compound; space group; system; functional; remark; calculated E_gap [eV]; lab value
ordered InP0.8Sb0.2; No. 119; ε = +1.5% along [001], all other strain components zero; PBE0; -; 1.17; -
HfSnSe2Te2; No. 156; 1.5 GPa; mBEEF; -; 0.00; -
SnPb5Se5Te; No. 156; -; HSE12s; -; 0.62; -
C14H4S12; P-1; +2.4% biaxial strain in the (010) plane; mBEEF; -; 1.58; -
TiTaNiAl5; No. 3; -; LDA; -; 0.00; -
Mg2PN3; Cmc21; -1.2% biaxial strain in the (100) plane; r²SCAN; -; 4.46; unstrained Mg2PN3 (Cmc21): band gap = 5.0 eV (powder, diffuse reflectance)
TiRhCo2; No. 123; -; HSE; -; 0.00; -
NbW2MoS8; No. 156; +2.4% [1-100] uniaxial strain; r²SCAN+rVV10; -; 0.00; -
InGaAlSb3; No. 8; -3% [001] uniaxial strain; TPSSh; doubtful: the k-mesh, or the interpolation on it, may be too coarse; 0.88; -
ScAgO2; No. 194; with the lattice vectors of LuAgO2; GGA-PBEsol; -; 2.24; unstrained ScAgO2 (R-3m): optical gap = 3.8 eV (powder, diffuse reflectance)
Na2CdBr4; Cmmm; -0.75% uniaxial strain along [001]; HSE; -; 4.38; -
In6PAs2Sb3; No. 8; -; HSE; -; 0.00; -
WP4; No. 15; -; HSE12s; -; 0.00; -
Li3SbS3; No. 148; (0001) biaxial strain, ε = +1%; HSE; -; 2.78; -
LiAlTe2; I-42d; -; HSE06@PBE; -; 2.98; -
Ca3YNP2; No. 71; -; r²SCAN+rVV10; -; 0.89; -